Computed values

tetragonal Al1 Pd1 Rh1 Zn1 (P4mm) | PBEsol | electronic density of states near the Fermi level (within about 0.2 eV) 0.304 states/eV per atom | ⟨v$_F$⟩ 5.946 10⁵ m/s
tetragonal Al1 Nb2 (I4/mcm) | r2SCAN | electronic density of states near the Fermi level (within about 0.2 eV) 0.625 states/eV per atom | direction-averaged Drude plasma frequency 3.955 eV | Drude ħω_p (ab-plane component) 3.674 eV | c-axis unscreened plasma energy 4.464 eV | directionally averaged resistivity–mean free path product 13.20 10⁻¹⁶ Ω m² | bulk resistivity × MFP, basal plane 15.34 10⁻¹⁶ Ω m²
cubic Ir4 N1 (Pm$\bar{3}$m), at the lattice parameters of Co$_4$N | LAK | electronic density of states near the Fermi level (within about 0.2 eV) 0.940 states/eV per atom
tetragonal Ce1 Sc1 Si1 (I4/mmm), biaxially strained by -3% in the (001) plane | HSE06 | electronic density of states near the Fermi level (within about 0.2 eV) 0.334 states/eV per atom | spin polarisation near the Fermi level 33.90 % | largest local spin magnetic moment μ$_{spin}$ 1.223 μB; vs measured: unstrained Ce1 Sc1 Si1 (P-1): ordered moment 1.51 μB (for Ce, 1.5 K, neutron powder diffraction)